compound, space group, system, method, result, observed
Li2TeI6, "R-3, #148", -, optB88-vdW, lowest optical phonon at the zone centre (negative if imaginary) 47.52 cm⁻¹, -
AgAlS2, Amm2, -, GGA-PBEsol, volume 20.9 Å³/atom, AgAlS2 (P3m1): volume = 18.14 Å³/atom (diffraction)
HgPbSe2, "I-42d, #122", -, B1WC, theoretical band gap 1.65 eV, -
KLuS2, R-3m, -, GGA-PBEsol, density 4.824 g/cm³; mean distance to the nearest neighbour 2.794 Å; lattice constant a 3.909 Å; lattice constant c 21.71 Å; mean distance from the Lu site to its 6 nearest neighbours 2.682 Å, a = 3.949 Å (X-ray diffraction)
Ge, "C2/m, #12", -, r²SCAN, density 5.070 g/cm³; mean distance to the nearest neighbour 2.440 Å; lattice constant a 14.43 Å; lattice constant b 4.020 Å; lattice constant c 6.608 Å; β of the conventional cell 96.83 °, "Ge (diamond, Fd-3m): density = 5.36 g/cm³ (293 K)"
TiRu2Ni, P4/mmm, on the lattice of WRu2Ni, rMS-RPBEl, density of states within about 0.2 eV of the Fermi level 0.974 states/eV per atom; mean Fermi velocity 3.958 10⁵ m/s; largest spin moment on one atom 0.000 μB, -
Ni2PtCo3W2, "Pmm2, #25", +1.5% uniaxial strain along [001], GGA-PBEsol, "density of states within about 0.2 eV of the Fermi level 0.785 states/eV per atom; energy relative to the unstrained cell 1.952 meV/atom; uniaxial stress, positive in tension 3.392 GPa", -
Ag5Ni4, "I4/mmm, #139", on the lattice of Ni4Cu5, MACE-MPA-0 (machine-learned potential), shear modulus (Hill average) 114.7 GPa; Young's modulus (Hill average) 315.7 GPa; elastic constant C11 609.8 GPa; elastic constant C12 260.1 GPa; elastic constant C13 397.6 GPa; elastic constant C33 508.6 GPa, -
V2ScB6, "P63/mmc, #194", -, GGA-PBEsol, formation energy -0.85 eV/atom, -
monoclinic BiBaO3, "C2/m, #12", -, PET-OMAD-S (machine-learned potential), volume 16.4 Å³/atom, volume = 16.51 Å³/atom (diffraction)
Tl2BaSe2O8, "R-3m, #166", +3.6% shear strain between [0001] and [11-20], DD-r2SCANH, theoretical smallest direct gap 6.993 eV, -
GeGaSbSe, "P3m1, #156", -, r2SCAN+D3(BJ), hole mass (harmonic mean over directions) 0.244 m_e; shear modulus (Hill average) 17.86 GPa; Young's modulus (Hill average) 44.19 GPa; elastic constant C11 95.82 GPa; elastic constant C12 21.88 GPa, -
TiNb3O8, "Pmmm, #47", -, MACE-MPA-0 (machine-learned potential), bulk modulus 218 GPa, -
PbTa3C, "Cmcm, #63", -, SOGGA11, formation energy -0.30 eV/atom, -
GaAl3BP5, R3m, -, r²SCAN, formation energy -0.47 eV/atom, -
GaAsO4, "C2/m, #12", -, RPA@r2SCAN, formation energy -1.61 eV/atom, GaAsO4 (P3121): formation enthalpy = -240.6 kcal/mol (298 K)